First-principles data

RPBE run on elemental tantalum (Ta) [Im-3m, no. 229], at a constant hydrostatic pressure of 4 GPa finished: unit cell dimension a = 3.315 Å [expt.: Ta (cubic, Im-3m) at ambient pressure: a = 3.303 Å]
DFT (PBEsol) run on polar orthorhombic (Pca21) HfO2 with Y on 6.25% of the cation sites and Ta on 6.25% of the cation sites, (001) film at +2% biaxial strain, one quasi-random Hf28Y2Ta2O64 cell (remark: not checked against measurements) finished: a-axis length = 5.340 Å, cell length b = 5.130 Å, unit-cell edge c = 4.995 Å
DFT (PBEsol) run on LaScO3 perovskite, biaxially strained (001) film, ε = -1%, space group P21/m, pseudo-cubic frame with a ≤ b (remark: not checked against measurements) finished: unit-cell dimension a = 3.987 Å, unit-cell dimension b = 3.987 Å, cell parameter along the c axis = 4.064 Å, formula-unit volume = 64.57 Å^3, mean interoctahedral B–X–B bond angle = 148.1 deg, maximum deviation from 90° of the angles between lattice vectors = 1.2 deg
DFT (LDA) run on ZrO2 in the polar orthorhombic Pca2_1 phase, -2% biaxial strain in the (011) plane of the film (remark: not checked against measurements) finished: a-axis length = 5.109 Å, cell length b = 5.025 Å, unit-cell edge c = 5.023 Å
DFT (LDA) run on polar orthorhombic (Pca21) ZrO2 with Y on 12.5% of the cation sites and Ta on 12.5% of the cation sites, stress-free, one quasi-random Zr24Y4Ta4O64 cell (remark: not checked against measurements) finished: a-axis length = 5.218 Å, cell length b = 5.029 Å, unit-cell edge c = 5.047 Å
DFT (PBEsol) run on superlattice of alternating (110) layers of rock-salt SrO and BaO, 2 and 1 cation planes in turn, stress-free, space group Immm, pseudocubic axes a ≤ b (remark: not checked against measurements) finished: unit-cell dimension a = 5.249 Å, unit-cell dimension b = 5.249 Å, cell parameter along the c axis = 5.261 Å, formula-unit volume = 36.25 Å^3, maximum deviation from 90° of the angles between lattice vectors = 0.4 deg
DFT (PBEsol) run on polar Pca2₁ phase of ZrO2 with 12.5 cat.% Ta and N on 6.25% of anion sites, stress-free, Zr28Ta4O60N4 SQS supercell, one configuration (remark: not checked against measurements) finished: a-axis length = 5.243 Å, cell length b = 5.028 Å, unit-cell edge c = 5.060 Å
DFT (PBEsol) run on Mg+Ta co-substituted rocksalt AlN (cation-site fractions: 4.17% Mg, 2.08% Ta), stress-free, Al45Mg2TaN48 SQS supercell, one configuration (remark: not checked against measurements) finished: a-axis length = 4.069 Å
DFT (r2SCAN) run on LaRhAs [I4_1md, no. 109] finished: unit cell dimension a = 4.203 Å, unit-cell edge length c = 14.967 Å [expt.: a = 4.187, c = 14.95 Å (diffraction)]
DFT (r2SCAN) run on Ca7Tl3N2 [Cmmm, no. 65], c < a < b setting finished: unit cell dimension a = 4.916 Å, unit cell dimension b = 24.711 Å, unit-cell edge length c = 4.836 Å [expt.: a = 4.9, b = 24.76, c = 4.88 Å (diffraction, on the paper's own axes)]
DFT (LDA) run on wurtzite AlN with B on 8.33% of the cation sites, with the dopants filling adjacent basal planes in turn, stress-free, Al44B4N48 cell (remark: not checked against measurements) finished: a-axis length = 3.055 Å, unit-cell edge c = 4.875 Å
DFT (LDA) run on rutile-phase TiO2 containing 1 Y and 1 P in place of Ti atoms per 8 formula units, lowest-energy config. found, stress = 0, SG P1, ideal rutile axes, a ≤ b (remark: not checked against measurements) finished: unit-cell dimension a = 4.571 Å, unit-cell dimension b = 4.702 Å, cell parameter along the c axis = 2.988 Å, formula-unit volume = 32.07 Å^3, maximum deviation from 90° of the angles between lattice vectors = 2.0 deg
DFT (PBEsol) run on polar orthorhombic (Pca21) HfO2 with Si on 6.25% of the cation sites, film orientation (001), -3% biaxial strain, Hf30Si2O64 simulation cell, one quasi-random structure (remark: not checked against measurements) finished: a-axis length = 5.107 Å, cell length b = 4.838 Å, unit-cell edge c = 5.134 Å
hybrid DFT (HSE06) run on ZrO2 (polar orthorhombic Pca2₁) doped with Ni on 3.12% of the cation sublattice and charge-balanced by vacancies on 1.56% of O sites, stress-free, Zr31NiO63 SQS supercell, one configuration (remark: not checked against measurements) finished: a-axis length = 5.266 Å, cell length b = 5.055 Å, unit-cell edge c = 5.094 Å
r2SCAN+rVV10 run on anatase cell of 8 TiO2 units with 1 of its titanium atoms replaced by hafnium, (101) thin film, 0% in-plane biaxial strain, P-42m, in the ideal anatase cell setting (remark: not checked against measurements) finished: unit-cell dimension a = 3.800 Å, unit-cell dimension b = 3.800 Å, cell parameter along the c axis = 9.676 Å, formula-unit volume = 34.92 Å^3
DFT (r2SCAN) run on layered hexagonal (held flat) Al0.83Sc0.17N with Ga on 33.3% of the cation sites, stress-free, one quasi-random Al24Ga16Sc8N48 cell finished: a-axis length = 3.371 Å, unit-cell edge c = 4.377 Å